Computed values

GFN1-xTB (tight binding) gives anatase titanium dioxide (at 4 GPa) a mean atomic volume of 9.8 Å3/atom. As measured, TiO2 (I41/amd) at ambient pressure has a volume of 11.36 Å³/atom (diffraction). MACE-MPA-0 (machine-learned potential) predicts that rhombohedral TiCr3O6 [R3, rhombohedral] (-2% uniaxial strain along [1-100]) has a mean atomic volume of 10.6 Å3/atom. DFT (r2SCAN) predicts that orthorhombic TiNbSi2 [Pmmm, orthorhombic] (+3% uniaxial strain along [010]) has a mean atomic volume of 15.2 Å3/atom. DFT (r2SCAN) gives trigonal Mg2HgZn3S6 [P3m1, trigonal] a mean atomic volume of 21.6 Å3/atom. DFT (r2SCAN) gives FeB-type zirconium monosilicide a mean atomic volume of 17.7 Å3/atom. Experiment gives ZrSi (Pnma) a volume of 17.41 Å³/atom (diffraction). PET-MAD-S 1.6 (machine-learned potential) gives PbZrO3 [Amm2] (-1.5% biaxial strain in the (100) plane) a mean atomic volume of 14.3 Å3/atom. In experiments on unstrained PbZrO3 (Amm2), the volume is 14.36 Å³/atom (diffraction). DFT (PBEsol) gives CdZn3S4 [P3m1] a mean atomic volume of 20.6 Å3/atom. PET-OMat-S (machine-learned potential) gives orthorhombic AuAg3 [Pmmn, orthorhombic] (+2.4% uniaxial strain along [010]) a mean atomic volume of 18.0 Å3/atom.